Simulation summary

PdSrCl6 (R-3) by LDA => θD^el 204.1 K
Co7Li4O16 (P21) by r2SCAN => θD^el 560.2 K
NbLuO4 (P2/c) by PBEsol => θD^el 433.5 K
AlRh2Ta (P4/mmm) by PBEsol => θD^el 427.5 K
AlCr (Pm-3m) by PBEsol (remark: not the ground state) => θD^el 620.2 K
NbO2 (C2/m) by MACE-MPA-0 (machine-learned potential) => θD^el 399.0 K; vs measured: NbO2 (tetragonal, I41/a): Debye temperature = 597.1 K (298 K, from elastic constants, Hill average from single-crystal constants, ultrasonic pulse)
GaFeV (I4mm) by r2SCAN => θD^el 498.0 K
PbBePSb (Cc) by PBEsol => θD^el 248.9 K
TaCo2B (P21/c) by r2SCAN => θD^el 524.1 K
Cd2Mg2CsAs3 (Pmmm) by PET-MAD-S 1.6+D3(BJ) (machine-learned potential) => θD^el 232.6 K
Ta2Li2SeS3 (P3m1) by r2SCAN => θD^el 384.0 K
TiHf2O (Cc) by PBEsol => θD^el 330.6 K
SnRb2H5F (I4mm) by r2SCAN => θD^el 191.6 K
MgCdSeTe (R3m) by LDA => θD^el 182.4 K
NiIr2 (Cmcm) by PBEsol => θD^el 420.3 K
ZnFeMnW (F-43m), in the WMnFeAl lattice by PBEsol => θD^el 439.6 K
AlRh3Pt (Imm2) by r2SCAN => θD^el 378.9 K
Ga2Ru (P4/mmm) by r2SCAN => θD^el 331.0 K; vs measured: Ga2Ru (orthorhombic TiSi2 type, Fddd): Debye temperature = 450 K (ceramic, from elastic constants, ultrasonic pulse echo)
W2Co3PtNi2 (Pmm2), on the lattice of Fe2Co3PtNi2 by PBEsol => θD^el 459.1 K
HgLiCsTe2 (I-4m2) by r2SCAN => θD^el 142.9 K
HgCd2S2Se (Imm2) by vdW-DF => θD^el 165.0 K
TiB (Pnma) by PBEsol => θD^el 979.7 K; vs measured: Debye temperature = 662 K (calorimetric, traces of TiB2, low-temperature specific heat)
Al8Pt4IrNi (P2/m) by PBEsol => θD^el 380.1 K
ZnRbCsH4 (Cmcm) by r2SCAN => θD^el 212.5 K
Al3Rh5 (Cmmm) by PBEsol => θD^el 428.4 K
Pt4V (C2/m) by PET-OMat-S (machine-learned potential) => θD^el 287.4 K
HfTiNbPb (P4mm) by N12 => θD^el 258.4 K
ReW5Ta (Fmm2) by PBEsol => θD^el 354.2 K
Mg2LaSbO6 (R3) by PBEsol => θD^el 484.6 K
TaW3Ni2 (Cmmm) by PBEsol => θD^el 340.3 K
ScSrS2 (R-3m), in the CaScS2 lattice by HSE12s => θD^el 477.3 K
Cs2CuAuCl6 (I4/mmm) by r2SCAN => θD^el 160.1 K